intermetallic Fe5Al6 (Immm); GGA-PBEsol; lattice parameter a 3.991 Å; cell length b 5.900 Å; cell parameter along the c axis 11.83 Å; theoretical density 5.259 g/cm³; average nearest-neighbor distance 2.435 Å; min. Al–1NN distance 2.422 Å
intermetallic RhIn3 (P42/mnm), +2.25% isotropic strain within the (110) plane; r2SCAN meta-GGA; lattice parameter a 7.062 Å; cell parameter along the c axis 7.349 Å; theoretical density 8.112 g/cm³; average nearest-neighbor distance 2.677 Å; min. In–1NN distance 2.629 Å; longest center-to-vertex distance in the In coordination polyhedron 2.819 Å [lab value: unstrained RhIn3 (P42/mnm): a = 6.983, c = 7.111 Å (single crystal, single-crystal XRD)]